Computed values

* PS4Sc, Sn dopant on a Sc site in a sheet, 1 of 6 replaced: DFT-r2SCAN total spin magnetic moment of the cell 1 μ_B, largest single-site spin moment (m_max) 0.215 μ_B
* HfPt4S4Se6 (C2/m), sheet, 2 layers: optB88-vdW calculated band-gap energy 0.7 eV
* trigonal Cl6InNa3: DFT-r2SCAN average volume per atom 26 Å3/atom
* AlBr4 (No. 2), neutral interstitial H, 30-atom cell, μi = μi(pure element): r²SCAN+rVV10 (remark: doubtful: it includes the strain energy of another functional's geometry) E_form 2.2 eV
* HgSe (No. 62): PET-OMat-S+D3(BJ) (machine-learned potential) formation energy -0.1 eV/atom; vs measured: HgSe (F-43m): formation enthalpy -0.24 eV/atom (298 K, thermochemical tables)
* B6LaY2 (No. 166): HSEsol D(E) averaged from about 0.4 eV below to about 0.4 eV above EF 0.301 states/eV per atom
* LaNiPt2 (No. 12), Zr dopant on a La site (20-fold site), 1 of 9 replaced: WC D(E) averaged from about 0.4 eV below to about 0.4 eV above EF 0.764 states/eV per atom, total spin magnetic moment of the cell 0.005 μ_B, largest single-site spin moment (m_max) 0.001 μ_B
* Ba8CuPd3 (No. 166), Pt dopant on a Pd site, 1 of 6 replaced: DFT-r2SCAN unit cell dimension a 9.258 Å, length of lattice vector c 22.79 Å, average distance from the dopant site to its 6 nearest neighbors 3.136 Å, relative change in volume per atom -0.130 %